Calculated properties

When a neutral native nitrogen interstitial in Ge<sub>5</sub>SiN<sub>8</sub> (space group I-4, no. 82) (supercell of 28 atoms) is calculated with PBE, the computed gap between filled and empty levels is 0.317 eV.
As measured, AgInTe2 (I-42d) has a volume of 33.02 Å³/atom (diffraction). We ran AM05 on silver indium telluride (space group P-4m2, no. 115) and found that its volume is 33.4 Å³/atom.
We ran LDA on the (010) surface of FeB-type TiSi (space group Pnma) (3.6 Å film) and found that its mean distance to the nearest neighbour is 2.454 Å, its distance between the film's outermost nuclei is 2.083 Å and its shortest distance between two atoms is 2.369 Å.
When the (010) surface of ZrTiSi2 (space group P21/m) (3.7 Å film) is calculated with rVV10 (remark: doubtful: it includes the strain energy of another functional's geometry), the surface energy is 1.91 J/m2.
We ran SCAN on an arsenic atom occupying a silicon lattice site (site 4 of 6) in GeSi<sub>11</sub> (space group P1, no. 1) (1 out of 33) (remark: doubtful: it includes the strain energy of another functional's geometry) and found that its substitution energy is 0.54 eV.
We ran PBE on W2MoN3 (space group P-6m2) and found that its density of states within about 0.4 eV of the Fermi level is 0.513 states/eV per atom.
We ran PBEsol on P substituting for S in a sheet of In6TeSe3S2 (1 in 6) and found that its net spin moment of the cell is 1 μB and its largest spin moment on one atom is 0.242 μB.
We ran PBEsol on a NiLaSi(110) slab (space group I4<sub>1</sub>md, no. 109) (7.3 Å thick layer) (remark: doubtful: it includes the strain energy of another functional's geometry) and found that its surface energy is 1.33 J/m2.
We ran PBE on a scandium atom occupying a hafnium lattice site in scheelite-type hafnium germanate (1 out of 4) and found that its substitution energy is 2.61 eV.
When B substituting for C (next to 5 Hf and 1 Ti) in Hf2TiC3 (space group I4/mmm) (1 in 15) is calculated with PET-MAD-S 1.6 (machine-learned potential), the substitution energy is 1.49 eV.
We ran PBE on Li2TaNbO6 (space group R3) and found that its computed band gap is 4.14 eV.
When the (001) surface of LaNbO4 (space group I41/a) (5.9 Å film) is calculated with rev-vdW-DF2 (remark: doubtful: it includes the strain energy of another functional's geometry), the surface energy is 0.87 J/m2.
Experimentally, Ta2O5 (β) has a formation enthalpy of -489 kcal/mol (powder, 298.15 K, combustion bomb calorimetry). We ran LAK on tantalum pentoxide (space group Cm, no. 8) (remark: doubtful: it includes the strain energy of another functional's geometry) and found that its formation energy is -3.14 eV/atom.
We ran PBE on a titanium atom occupying an indium lattice site in InScYN<sub>3</sub> (space group Imm2, no. 44) (1 out of 9) and found that its substitution energy is -3.26 eV.
When a two-dimensional crystal of GaInSeTe (space group P3m1, no. 156) (2-layer) is calculated with r2SCAN (remark: doubtful), the electron affinity is 4.58 eV.
In experiments on GeSe (Pnma), the electron affinity is 4.27 eV (ionisation energy less the band gap). We ran rev-vdW-DF2 on a two-dimensional crystal of alpha-germanium selenide (space group Pnma, no. 62) (3-layer) and found that its electron affinity is 3.83 eV.